Simulation summary

Crystal  Space group  Case  Method  Remark  Result  expt.
Cd$_{8}$Ga$_{8}$BiP$_{7}$S$_{8}$  No. 1  -  r2SCANh  -  calculated band gap with spin-orbit coupling 1.71 eV; density 4.82 g/cm³; energy above competing phases 45 meV/atom  -
ThRu$_{3}$C  No. 221  (111)-oriented surface  r2SCAN+rVV10  -  surface energy 2.46 J/m²  -
Cu$_{4}$CdZnSn$_{2}$S$_{8}$  No. 111  -  hybrid DFT (HSE06)  -  calculated band gap 1.14 eV  -
SrTi$_{2}$O$_{5}$  No. 5  -  DFT (r2SCAN)  -  volume 12.2 Å³ per atom  SrTi2O5 (Cmm2): volume = 24.65 Å³/atom (diffraction)
L12 MnNi$_{3}$  No. 221  -  DFT (r2SCAN)  -  energy of the cheapest swap of two unlike atoms 1.05 eV  -
Pd$_{2}$ZrGe  No. 194  (11$\bar{2}$0)-oriented surface, slab: large  DFT (r2SCAN)  -  adsorption energy of H by r2SCAN -0.82 eV  -
Ga$_{4}$AsP$_{3}$  No. 215  (100)-oriented surface  the study of adsorption in HSE06+D4 (starting from r2SCAN's structures)  -  adsorption energy of CO by HSE06+D4 -0.44 eV  -
In$_{4}$Se$_{3}$S$_{2}$  No. 11  -  HSEsol  -  formation energy -0.59 eV per atom  -
Co3ZnGa4  Pmmm  -  DFT (r2SCAN)  -  largest atomic moment 1.07 μB; magnetisation 0.00 T; size of the spin polarisation at Fermi level 0.00 %; lead of parallel spins over the best other order -20 meV per magnetic atom  -
VGe  No. 198  (110)-oriented surface  DFT (r2SCAN)  -  surface energy 1.69 J/m²  -
BaYCuS$_{3}$  No. 63  -  DFT (r2SCAN)  -  density 4.61 g/cm³; energy above competing phases -59 meV/atom; cohesive energy 5.14 eV/atom  -
Pd$_{7}$Au$_{4}$Cd  No. 2  -  RPBE  on (001)  double layer's capacitance in RPBE 13.8 μF/cm²; potential of zero charge in RPBE 0.38 V  -
Mg$_{2}$CdZn$_{2}$S$_{5}$  No. 119  -  the study of doping limits (r2SCAN+rVV10, against HSE06's band edges)  -  n-type doping limit below the conduction-band bottom 0.02 eV; p-type doping limit above the valence-band top 0.12 eV; higher doping limit 0.12 eV  -
In$_{2}$HfBr$_{6}$  No. 148  (0001)-oriented surface  band alignment in G0W0 (on r2SCAN's bands)  -  ionisation energy by G0W0 7.77 eV; electron affinity by G0W0 at the most stable face 3.36 eV  -
HfPd$_{7}$P$_{2}$  No. 139  -  DFT (r2SCAN)  -  formation energy -0.66 eV per atom  -
Lu$_{3}$Ge$_{4}$  No. 63  (114)-oriented surface  DFT (r2SCAN)  -  surface energy 1.09 J/m²  -
Zr$_{2}$SeS$_{2}$  No. 12  -  DFT (r2SCAN)  -  bulk modulus 79 GPa  -
CsTeSe$_{3}$  No. 14  -  DD-r2SCANH with spin-orbit coupling  -  excess of the least direct gap over the band gap by DD-r2SCANH 0.23 eV  -
TiNb$_{6}$Mo$_{3}$  No. 11  -  DFT (r2SCAN)  -  bulk modulus 191 GPa  -
Rb$_{2}$CuF$_{5}$  No. 62  -  DFT (r2SCAN)  -  net magnetic moment 0.00 μB per atom  -
theta-Al$_{2}$O$_{3}$  No. 12  -  DFT (PBEsol)  -  net magnetic moment 0.00 μB per atom  -
TlSbCl4  P21/c  -  r2SCAN+rVV10  -  density 4.43 g/cm³; energy above competing phases 22 meV/atom; cohesive energy 2.84 eV/atom  -
SnMoO$_{4}$  No. 109  -  DFT (r2SCAN)  -  elongation of the equilibrium shape 1.02; flatness of the equilibrium shape 1; share of the equilibrium shape on its main form of face 62 %; mean surface energy of the equilibrium shape 0.87 J/m²; formation energy of a 5 nm particle -1.833 eV per atom  -
layered double perovskite La$_{2}$CuSnO$_{6}$  -  (10$\bar{1}$)-oriented surface  DFT (r2SCAN)  -  surface energy 1.20 J/m²  -
Hf2TiN2  C2/m  (010) surface  DFT (r2SCAN)  on (010), O next to Hf and Ti, H to Hf  energy of H2O's fragments side by side in r2SCAN -3.00 eV  -
Li$_{4}$GaGe  No. 191  -  DFT (r2SCAN)  -  density 3.18 g/cm³; energy above competing phases 48 meV/atom; cohesive energy 2.50 eV/atom; states at Fermi level 0.20 per eV per atom  -
Sn2Sb2Te5  P-3m1  -  DFT (LDA)  -  formation energy -0.19 eV per atom  -
WGe$_{2}$  No. 180  -  DFT (r2SCAN)  -  elongation of the equilibrium shape 1.02; flatness of the equilibrium shape 1  -
La$_{4}$Sb$_{2}$Te  No. 122  -  r2SCAN+rVV10  -  net magnetic moment 0.00 μB per atom  -
CeGeO$_{4}$  No. 88  (101)-oriented surface  DFT (r2SCAN)  -  surface energy 1.07 J/m²  -
orthorhombic PbZrO$_{3}$  -  vanadium substitutional on zirconium  r2SCAN, against HSE06's band edges  -  defect's donor level, below the conduction-band bottom 1.95 eV; defect's acceptor level, above the valence-band top 2.36 eV; defect's deepest level, from the nearer band edge 1.91 eV  -
Zn$_{2}$Sn$_{2}$BiP$_{3}$  No. 5  -  r2SCAN+rVV10  -  net magnetic moment 0.00 μB per atom  -